{"formula": "U₃O₈ (uranous-uranic oxide)", "sg": "P3̄1m", "xc": "DFT-r2SCAN", "max. atomic spin moment ms [μ_B]": 0.965, "total energy with respect to the Cmmm structure [meV per atom]": 259.5}
{"formula": "cotunnite hafnium(IV) oxide", "xc": "DFT-HSE06", "V/N [Å³ per atom]": 9.7, "measured": "HfO2 (P21/c): volume 11.53 Å³/atom (diffraction)"}